Simulation summary

Zr5TaRh6 (C2/m) by r2SCAN -> unscreened Drude plasma energy 3.65 eV, smallest principal value of unscreened ħω_p 2.30 eV, lowest plasmon energy 12.63 eV, αs (opaque sample) 45 %, VLT (10 nm film) 21 %, spectral extent of optical hyperbolicity 0.00 eV
orthorhombic Ca₃Cu₂ (Cmc2₁) by r2SCAN+rVV10 -> unscreened Drude plasma energy 3.49 eV, smallest principal value of unscreened ħω_p 3.10 eV, plasmonic figure of merit −ε′/ε″ at 633 nm 1.6, αs (opaque sample) 28 %, VLT (10 nm film) 52 %, mean ε2 over 800–2500 nm (interband only, no Drude term) 37
rhombohedral YAu₂Sb (R3m) by r2SCAN -> unscreened Drude plasma energy 2.42 eV, smallest principal value of unscreened ħω_p 2.10 eV, lowest plasmon energy 11.96 eV, αs (opaque sample) 46 %, VLT (10 nm film) 21 %, spectral extent of optical hyperbolicity 0.00 eV
Y3PdSi3 (C2/m) by r2SCAN -> unscreened Drude plasma energy 2.32 eV, smallest principal value of unscreened ħω_p 2.02 eV, lowest plasmon energy 15.02 eV, αs (opaque sample) 52 %, VLT (10 nm film) 30 %, spectral extent of optical hyperbolicity 0.00 eV
orthorhombic W₂NiB₂ (Immm) by r2SCAN -> unscreened Drude plasma energy 3.51 eV, smallest principal value of unscreened ħω_p 3.41 eV, αs (opaque sample) 43 %, VLT (10 nm film) 19 %, spectral extent of optical hyperbolicity 0.00 eV, mean ε2 over 800–2500 nm (interband only, no Drude term) 42
tetragonal V₂RhPt (P4/mmm) by r2SCAN -> unscreened Drude plasma energy 5.64 eV, smallest principal value of unscreened ħω_p 5.14 eV, lowest plasmon energy 12.06 eV, plasmonic figure of merit −ε′/ε″ at 633 nm 0.02, αs (opaque sample) 36 %, VLT (10 nm film) 10 %
monoclinic tantalum diselenide (C2/m) by r2SCAN+rVV10 -> unscreened Drude plasma energy 2.73 eV, smallest principal value of unscreened ħω_p 1.45 eV, lowest plasmon energy 20.94 eV, plasmonic figure of merit −ε′/ε″ at 633 nm 0.09, αs (opaque sample) 57 %, VLT (10 nm film) 49 % [measured: TaSe2 (P63/mmc): plasma energy 0.746 eV (along c, from the spectral weight below 2,000 cm⁻¹, by infrared reflectivity, on a single crystal)]
monoclinic Ti₄V₂Al₃C₃ (C2/c) by r2SCAN -> unscreened Drude plasma energy 2.62 eV, smallest principal value of unscreened ħω_p 2.40 eV, lowest plasmon energy 17.45 eV, αs (opaque sample) 49 %, VLT (10 nm film) 27 %, spectral extent of optical hyperbolicity 0.00 eV
hexagonal Ta₄CP₂ (P-62m) by r2SCAN -> unscreened Drude plasma energy 3.12 eV, smallest principal value of unscreened ħω_p 2.83 eV, lowest plasmon energy 22.29 eV, αs (opaque sample) 42 %, VLT (10 nm film) 20 %, spectral extent of optical hyperbolicity 0.00 eV
SrRh6Sn3Sb (P-6m2) by r2SCAN -> unscreened Drude plasma energy 3.27 eV, smallest principal value of unscreened ħω_p 2.99 eV, lowest plasmon energy 14.93 eV, plasmonic figure of merit −ε′/ε″ at 633 nm 0.07, αs (opaque sample) 45 %, VLT (10 nm film) 27 %
orthorhombic CaIrGa₃Al (Pmma) by r2SCAN -> unscreened Drude plasma energy 3.80 eV, smallest principal value of unscreened ħω_p 3.09 eV, lowest plasmon energy 14.68 eV, αs (opaque sample) 47 %, VLT (10 nm film) 15 %, spectral extent of optical hyperbolicity 0.00 eV
orthorhombic Ag₂AlS₃ (Imm2) by r2SCAN -> unscreened Drude plasma energy 1.73 eV, smallest principal value of unscreened ħω_p 1.23 eV, lowest plasmon energy 2.02 eV, extent of the optically clear region above the plasmon energy 0.00 eV, αs (opaque sample) 72 %, VLT (10 nm film) 94 %
orthorhombic Ca₂Ga₅Ge (Cmcm) by r2SCAN -> unscreened Drude plasma energy 3.05 eV, smallest principal value of unscreened ħω_p 2.68 eV, lowest plasmon energy 13.41 eV, αs (opaque sample) 41 %, VLT (10 nm film) 15 %, spectral extent of optical hyperbolicity 0.00 eV
tetragonal V₆MnFe (P4/mmm) by r2SCAN -> unscreened Drude plasma energy 5.31 eV, lowest plasmon energy 10.35 eV, αs (opaque sample) 38 %, VLT (10 nm film) 12 %, spectral extent of optical hyperbolicity 0.00 eV, mean ε2 over 800–2500 nm (interband only, no Drude term) 38
tetragonal LaIn₂Ge (P4mm) by r2SCAN -> unscreened Drude plasma energy 3.69 eV, smallest principal value of unscreened ħω_p 2.35 eV, lowest plasmon energy 12.29 eV, αs (opaque sample) 44 %, VLT (10 nm film) 17 %, spectral extent of optical hyperbolicity 0.00 eV
tetragonal Ni₄Al (I4/m) by r2SCAN -> unscreened Drude plasma energy 5.02 eV, lowest plasmon energy 13.03 eV, plasmonic figure of merit −ε′/ε″ at 633 nm 0.53, αs (opaque sample) 32 %, VLT (10 nm film) 23 %, spectral extent of optical hyperbolicity 0.00 eV
tetragonal Rh₂IrInB (P4/mmm) by r2SCAN -> unscreened Drude plasma energy 3.52 eV, smallest principal value of unscreened ħω_p 3.41 eV, lowest plasmon energy 17.63 eV, αs (opaque sample) 45 %, VLT (10 nm film) 16 %, spectral extent of optical hyperbolicity 0.00 eV
orthorhombic BaCa₂Au₆ (Immm) by r2SCAN -> unscreened Drude plasma energy 4.01 eV, smallest principal value of unscreened ħω_p 3.80 eV, lowest plasmon energy 8.64 eV, αs (opaque sample) 48 %, VLT (10 nm film) 33 %, spectral extent of optical hyperbolicity 0.00 eV
monoclinic Mg₈RhBi₂ (C2/m) by r2SCAN -> unscreened Drude plasma energy 3.72 eV, smallest principal value of unscreened ħω_p 3.41 eV, lowest plasmon energy 12.01 eV, αs (opaque sample) 42 %, VLT (10 nm film) 20 %, spectral extent of optical hyperbolicity 0.00 eV
PdGe4 (P4/nbm) by r2SCAN+rVV10 -> unscreened Drude plasma energy 6.09 eV, smallest principal value of unscreened ħω_p 5.83 eV, lowest plasmon energy 17.69 eV, plasmonic figure of merit −ε′/ε″ at 633 nm 0.40, αs (opaque sample) 28 %, VLT (10 nm film) 13 %
tetragonal BaSrAu (I4mm) by r2SCAN+rVV10 -> unscreened Drude plasma energy 3.64 eV, smallest principal value of unscreened ħω_p 3.59 eV, lowest plasmon energy 6.83 eV, plasmonic figure of merit −ε′/ε″ at 633 nm 0.84, αs (opaque sample) 43 %, VLT (10 nm film) 51 %
hexagonal Ti₄GeC₂S (P-6m2) by r2SCAN -> unscreened Drude plasma energy 3.35 eV, smallest principal value of unscreened ħω_p 2.76 eV, lowest plasmon energy 20.46 eV, αs (opaque sample) 46 %, VLT (10 nm film) 28 %, spectral extent of optical hyperbolicity 0.00 eV
monoclinic Sr₂PtSi₂ (C2/m) by r2SCAN -> unscreened Drude plasma energy 3.45 eV, smallest principal value of unscreened ħω_p 1.81 eV, lowest plasmon energy 13.22 eV, αs (opaque sample) 52 %, VLT (10 nm film) 39 %, spectral extent of optical hyperbolicity 0.00 eV
Sc3Zr3PdTe2 (P-62m) by r2SCAN -> unscreened Drude plasma energy 3.04 eV, smallest principal value of unscreened ħω_p 1.93 eV, lowest plasmon energy 16.17 eV, plasmonic figure of merit −ε′/ε″ at 633 nm 0.02, αs (opaque sample) 45 %, VLT (10 nm film) 31 %